| formula | space group | case | functional | remark | result | experiment |
|---|---|---|---|---|---|---|
| Cd3Al2SnO8 | Cm | - | r²SCAN | doubtful | hole mass (harmonic mean over directions) 4.218 m_e | - |
| B3AlN2As2 | P3m1 | - | MACE-MPA-0 (machine-learned potential) | - | volume 11.4 Å³ per atom | - |
| TiZn2 | Fd-3m | - | DFT-LDA | - | net moment 0.26 μB per atom | - |
| Zr2W2C3 | R3m | - | GGA-PBEsol | - | density of states within about 0.2 eV of the Fermi level 0.436 states/eV per atom | - |
| PtAg4 | Immm | - | SevenNet-l3i5 (machine-learned potential) | - | volume 17.5 Å³ per atom | - |
| ordered Ge0.9Si0.1 | Imm2 | - | GGA-PBEsol | doubtful: the gap is so narrow that the bands may be inverted | hole mass (harmonic mean over directions) 0.036 m_e | - |
| ordered Hf0.25Zr0.75N | C2/m | uniaxially strained by -3% along [100] | PET-MAD-S 1.6 (machine-learned potential) | - | energy relative to the unstrained cell 8.867 meV/atom; uniaxial stress, positive in tension -7.851 GPa | - |
| anti-Ruddlesden-Popper Sr4P2O | I4/mmm | - | r²SCAN | - | density 3.838 g/cm³; mean distance to the nearest neighbour 2.699 Å; lattice constant a 4.814 Å; lattice constant c 16.00 Å; mean distance from the P site to its 9 nearest neighbours 3.315 Å | a = 4.794 Å |
| tetragonal rutile SnO2 | - | +2.25% shear, axes [100] and [001] | GGA-PBE | - | theoretical band gap 0.68 eV | unstrained SnO2 (P42/mnm): band gap 3.5 eV (approximate) |
| GeBi2Sb2I2 | R-3m | -2.4% biaxial strain in the (0001) plane, other dimensions held | vdW-DF-cx | doubtful: the gap is so narrow that the bands may be crossed or inverted | theoretical smallest direct gap 0.120 eV | - |
| hexagonal MoP | - | uniaxially strained by +1.2% along [11-20] | GGA-PBE | - | volume 14.6 Å³ per atom | unstrained MoP (P-6m2): volume 14.35 Å³/atom (diffraction) |
| ScPb2NbO6 | Amm2 | (001) in-plane biaxial strain of -2% | GGA-PBEsol | - | volume 13.4 Å³ per atom | - |
| InGaO3 | R-3 | - | DFT-LDA | - | hole mass (harmonic mean over directions) 1.666 m_e | - |
| NiAs-type PtPb | - | lattice parameters set to PtSn values | r²SCAN | - | mean distance to the nearest neighbour 2.748 Å; mean distance from the Pb site to its 6 nearest neighbours 2.756 Å | - |
| NaMgP | P63mc | (0001) in-plane biaxial strain of +1.5% | DFT-LDA | - | energy relative to the unstrained cell 3.896 meV/atom; mean in-plane stress, positive in tension 1.874 GPa | - |
| ordered In0.5Al0.5Sb | R3m | - | GGA-PBEsol | - | theoretical band gap 0.40 eV | - |